Task: estimate the r2SCAN meta-GGA result for Fe3Ga2Si4 (Cmcm, orthorhombic).
Answer: rigidity modulus 117 GPa and Young modulus 290 GPa

Task: estimate the r2SCAN meta-GGA result for beta-LiGaO2.
Answer: E_form -2.22 eV atom⁻¹

Q: What does r2SCAN meta-GGA give for Hf2NbFe8Al (P3m1, trigonal)?
A: The E_form is -0.17 eV atom⁻¹.

Task: estimate the r2SCAN meta-GGA result for the rhombohedral Cu9S5(01-15) surface.
Answer: E_vac − E_F 4.93 eV

Task: estimate the diffusion Monte Carlo on cohesion (with LDA's fixed nodes) result for (ClOF2)(AsF6) (Pna21, orthorhombic).
Answer: diffusion Monte Carlo cohesive energy 2.75 eV atom⁻¹

Task: estimate the r2SCAN meta-GGA result for the Ca2Pd3Cu(12-32) surface (R-3m, rhombohedral).
Answer: E_vac − E_F 3.37 eV

Q: What does r2SCAN meta-GGA give for MnPt7 (Fm-3m, cubic)?
A: The E_form is -0.27 eV atom⁻¹.

Task: estimate the r2SCAN meta-GGA result for the (30-1) surface of Cu2B2Se3S (C2).
Answer: γ_surf 0.40 J/m²

Task: estimate the r2SCAN meta-GGA result for the Ca2IrIn8(101) surface (P4/mmm, tetragonal).
Answer: E_vac − E_F 3.63 eV

Task: estimate the r2SCAN meta-GGA result for CaMnFeGe2 (P4/nmm).
Answer: bulk modulus K 75 GPa

Experiment gives Fe0.4Ni0.6 (alloy, Fm-3m) a saturation moment per atom of 1.5 μB (magnetisation).
Task: estimate the r2SCAN meta-GGA result for Fe2Ni3 (P4/mmm, tetragonal).
Answer: site magnetic moment (max.) 3.16 μ_B, μ_0M 1.67 T, magnitude of the spin polarization at the Fermi level 47 % and energy change from FM to the most stable non-FM ordering 24 meV per magnetic atom

Task: estimate the r2SCAN meta-GGA result for BaNi2Si2 (Cmcm).
Answer: net magnetization 0.00 Bohr magnetons per atom

Task: estimate the HSE06 hybrid DFT result for AuGaI4 (I-4).
Answer: calculated E_g 2.70 eV

Q: What does r2SCAN meta-GGA give for AgAuO2 (P21/c)?
A: The density ρ is 9.67 g/cm³, the signed distance to the hull of all other phases (positive above) is -45 meV/atom and the energy of cohesion is 3.22 eV atom⁻¹.

Q: What does r2SCAN meta-GGA give for the MgP4(100) surface (P21/c, monoclinic)?
A: The γ_surf is 0.72 J/m².

Q: What does r2SCAN meta-GGA give for Hf2TiO6 (Pbcn, orthorhombic)?
A: The density ρ is 8.08 g/cm³, the signed distance to the hull of all other phases (positive above) is 22 meV/atom and the energy of cohesion is 7.45 eV atom⁻¹.